Computed values

Within PBEsol, strontium hafnate (space group Amm2) (at a pressure of 10 GPa) is found to have a mass density of 7.881 g/cm³, an avg. NN distance r_NN of 2.189 Å and a minimum nearest-neighbour distance for Hf of 2.022 Å. When SrHfO3 (perovskite) at ambient pressure is measured, the density is 7.74 g/cm³ (from unit-cell volume).
Within PBEsol, VMnB₄ (space group Pmmm) is found to have a mass density of 5.482 g/cm³, an avg. NN distance r_NN of 1.891 Å, an a of 2.952 Å, a b-axis length of 2.979 Å, a unit-cell edge length c of 5.137 Å and a mean bond length between the V site and its 12 nearest neighbours of 2.268 Å.
Within PBEsol, Ge₂ZrTiO₆ (space group P4/mmm) is found to have a mass density of 5.019 g/cm³, an avg. NN distance r_NN of 2.095 Å, an a of 3.993 Å, a unit-cell edge length c of 7.893 Å and a mean bond length between the Ge site and its 12 nearest neighbours of 2.815 Å.
Within r2SCAN, tungsten mononitride (space group Fm3̄m) is found to have a mass density of 16.05 g/cm³, an avg. NN distance r_NN of 2.171 Å, an a of 4.343 Å and a minimum nearest-neighbour distance for W of 2.171 Å. Experiment gives it a = 4.12 Å (cubic, powder X-ray diffraction). Experiment gives WN (phase not stated) a density of 15940 kg/m³.
Se (space group Pmc21) (at 4 GPa) was studied in PBEsol, where its mass density equals 6.336 g/cm³. When Se (hexagonal chains, P3121) at ambient pressure is measured, the density is 4.81 g/cm³ (298 K).
Cs₂PbSnBr₆ (space group P4/mmm) was studied in PBE, where its mass density equals 4.199 g/cm³, its avg. NN distance r_NN equals 3.210 Å, its a equals 5.962 Å, its unit-cell edge length c equals 11.92 Å and its mean bond length between the Br site and its 2 nearest neighbours equals 2.981 Å.
Y₃GaN₄ (space group R3̄m) was studied in r2SCAN, where its mass density equals 6.117 g/cm³, its avg. NN distance r_NN equals 2.353 Å, its a equals 3.383 Å, its unit-cell edge length c equals 32.24 Å and its mean bond length between the Ga site and its 6 nearest neighbours equals 2.267 Å.
Within rev-vdW-DF2, tungsten disulfide (space group P6₃/mmc) (at a pressure of 3 GPa) is found to have a mass density of 8.036 g/cm³, an avg. NN distance r_NN of 2.407 Å and a minimum nearest-neighbour distance for W of 2.407 Å. In experiments on WS2 (hexagonal, P63/mmc) at ambient pressure, the density is 7.5 g/cm³ (298 K).
Within PBEsol, CSi₂ (space group P3̄m1) is found to have a mass density of 2.960 g/cm³, an avg. NN distance r_NN of 1.909 Å, an a of 3.197 Å, a unit-cell edge length c of 8.641 Å and a mean bond length between the C site and its 4 nearest neighbours of 1.929 Å.
CdFeSeTe (space group R3m) was studied in PBEsol (remark: not the ground state), where its mass density equals 5.812 g/cm³, its avg. NN distance r_NN equals 2.530 Å, its a equals 4.201 Å, its unit-cell edge length c equals 21.02 Å and its mean bond length between the Fe site and its 4 nearest neighbours equals 2.495 Å.
K₂NiZrO₄ (space group F4̄3m) was studied in PBE, where its mass density equals 2.781 g/cm³, its avg. NN distance r_NN equals 2.347 Å, its a equals 8.869 Å and its mean bond length between the Ni site and its 4 nearest neighbours equals 1.895 Å.
Ga₂AlBSb₄ (space group R3m) was studied in PBEsol, where its mass density equals 5.297 g/cm³, its avg. NN distance r_NN equals 2.508 Å, its a equals 4.176 Å, its unit-cell edge length c equals 41.36 Å and its average distance from the Sb site to its first coordination shell equals 2.564 Å.
Within PBE+D3(BJ), ordered WS₁.₅Se₀.₅ (space group P2₁/m) is found to have a mass density of 8.326 g/cm³, an avg. NN distance r_NN of 2.427 Å, an a of 5.509 Å, a b-axis length of 3.183 Å, a unit-cell edge length c of 12.35 Å and a cell angle beta (conventional cell) of 90.45 °.
AlB₂Sb₃ (space group Fmm2) was studied in rev-vdW-DF2, where its mass density equals 4.516 g/cm³, its avg. NN distance r_NN equals 2.216 Å, its a equals 3.924 Å, its unit-cell edge length c equals 20.85 Å and its average distance from the Sb site to its first coordination shell equals 2.188 Å.
rock-salt LaS (space group Fm-3m) (+1% biaxial strain in the (001) plane) was studied in PBE, where its mass density equals 5.495 g/cm³, its avg. NN distance r_NN equals 2.932 Å, its minimum first-shell coordination distance d_min of La equals 2.932 Å, its longest La–X distance (X = first-shell neighbor) equals 2.968 Å and its strain perpendicular to the (001) plane equals -0.235 %. Measurements on unstrained LaS (cubic, Fm-3m) find a density of 5.75 g/cm³.
rhombohedral GeSe (space group R3m) was studied in PBEsol, where its mass density equals 5.780 g/cm³, its avg. NN distance r_NN equals 2.665 Å, its a equals 3.915 Å, its unit-cell edge length c equals 9.842 Å and its mean bond length between the Se site and its 6 nearest neighbours equals 2.799 Å. Experiment gives it c = 10.01 Å (powder XRD). Experiment gives GeSe (orthorhombic, Pnma) a density of 5.52 g/cm³.
Pb₃HfTi₂O₉ (space group P4/mmm) was studied in PBE, where its mass density equals 8.752 g/cm³, its avg. NN distance r_NN equals 2.151 Å, its a equals 4.051 Å, its unit-cell edge length c equals 12.02 Å and its mean bond length between the Hf site and its 6 nearest neighbours equals 2.056 Å.
Within PBEsol, HfTaCN (space group P4/mmm) is found to have a mass density of 14.33 g/cm³, an avg. NN distance r_NN of 2.229 Å, an a of 3.153 Å, a unit-cell edge length c of 4.492 Å and a mean bond length between the Ta site and its 6 nearest neighbours of 2.235 Å.
Within rev-vdW-DF2, WZrSe₄ (space group Pmn2₁) is found to have a mass density of 7.279 g/cm³, an avg. NN distance r_NN of 2.597 Å, an a of 3.512 Å, a b-axis length of 6.081 Å, a unit-cell edge length c of 12.63 Å and a mean bond length between the Zr site and its 6 nearest neighbours of 2.666 Å.
VTaSi2 (space group Cmmm) was studied in PBE, where its mass density equals 8.228 g/cm³, its avg. NN distance r_NN equals 2.502 Å, its a equals 3.424 Å, its b-axis length equals 4.522 Å, its unit-cell edge length c equals 7.508 Å and its mean bond length between the V site and its 12 nearest neighbours equals 2.723 Å.
Within rev-vdW-DF2, MgZn₂Sn₃O₆ (space group P4mm) is found to have a mass density of 4.841 g/cm³, an avg. NN distance r_NN of 2.111 Å, an a of 3.925 Å, a unit-cell edge length c of 13.52 Å and a mean bond length between the Zn site and its 4 nearest neighbours of 2.010 Å.
Cu2ScAlO4 (space group P2/m) was studied in PBE, where its mass density equals 4.679 g/cm³, its avg. NN distance r_NN equals 1.897 Å, its a equals 5.348 Å, its b-axis length equals 3.065 Å, its unit-cell edge length c equals 5.975 Å and its cell angle beta (conventional cell) equals 107.7 °.
calcium zirconate (space group P4mm) was studied in r2SCAN, where its mass density equals 4.194 g/cm³, its avg. NN distance r_NN equals 2.099 Å, its a equals 4.054 Å, its unit-cell edge length c equals 4.319 Å and its mean bond length between the Ca site and its 4 nearest neighbours equals 2.426 Å. Experiment gives CaZrO3 (perovskite type, Pnma) a density of 4.621 g/cm³ (X-ray cell volume).
Mg₃N (space group P6₃22) was studied in PBE, where its mass density equals 2.201 g/cm³, its avg. NN distance r_NN equals 2.184 Å, its a equals 5.426 Å, its unit-cell edge length c equals 5.145 Å and its mean bond length between the Mg site and its 2 nearest neighbours equals 2.184 Å.
tungsten phosphide (space group F4̄3m) was studied in PBEsol, where its mass density equals 9.211 g/cm³, its avg. NN distance r_NN equals 2.326 Å, its a equals 5.371 Å and its minimum nearest-neighbour distance for W equals 2.326 Å. In the lab, WP (MnP-type, Pnma) shows a density of 12.3 g/cm³.
Within PBEsol, Ta2N3 (space group P-3m1) is found to have a mass density of 13.11 g/cm³, an avg. NN distance r_NN of 1.851 Å, an a of 2.995 Å, a unit-cell edge length c of 6.585 Å and a mean bond length between the Ta site and its 6 nearest neighbours of 2.162 Å.
Within rev-vdW-DF2, CoZrH₃ (space group Cmcm) (ferromagnetic (001) planes stacked antiferromagnetically) is found to have a mass density of 6.537 g/cm³ and an avg. NN distance r_NN of 1.741 Å. Experiment gives CoZrH3 (Cmcm) a density of 6.5 g/cm³.
rutile WO2 (space group P42/mnm) was studied in PBEsol, where its mass density equals 10.86 g/cm³, its avg. NN distance r_NN equals 1.970 Å, its a equals 4.965 Å, its unit-cell edge length c equals 2.678 Å and its mean bond length between the W site and its 6 nearest neighbours equals 2.018 Å. As measured, WO2 (P21/c) has a density of 11.05 g/cm³.
Within PBEsol, Ga₃ScO₆ (space group Cm) is found to have a mass density of 5.508 g/cm³, an avg. NN distance r_NN of 1.922 Å, an a of 11.13 Å, a b-axis length of 3.050 Å, a unit-cell edge length c of 6.461 Å and a cell angle beta (conventional cell) of 105.7 °.
Within PBEsol, orthorhombic PtSi (space group Pnma) is found to have a mass density of 12.44 g/cm³, an avg. NN distance r_NN of 2.422 Å, an a of 5.573 Å, a b-axis length of 3.608 Å, a unit-cell edge length c of 5.925 Å and a minimum nearest-neighbour distance for Pt of 2.422 Å. Measurements on it find a density of 12.4 g/cm³ (300 K) and a = 5.61, b = 3.6, c = 5.95 Å (powder, X-ray diffraction, on the paper's own axes).
ordered CdSe₀.₅Te₀.₅ (space group P3m1) was studied in PBEsol, where its mass density equals 5.745 g/cm³, its avg. NN distance r_NN equals 2.683 Å, its a equals 4.447 Å, its unit-cell edge length c equals 7.280 Å and its mean bond length between the Cd site and its 4 nearest neighbours equals 2.728 Å.
Within PBEsol, YAl3N4 (space group P-43m) is found to have a mass density of 3.859 g/cm³, an avg. NN distance r_NN of 1.968 Å, an a of 4.598 Å and a mean bond length between the Y site and its 4 nearest neighbours of 2.168 Å.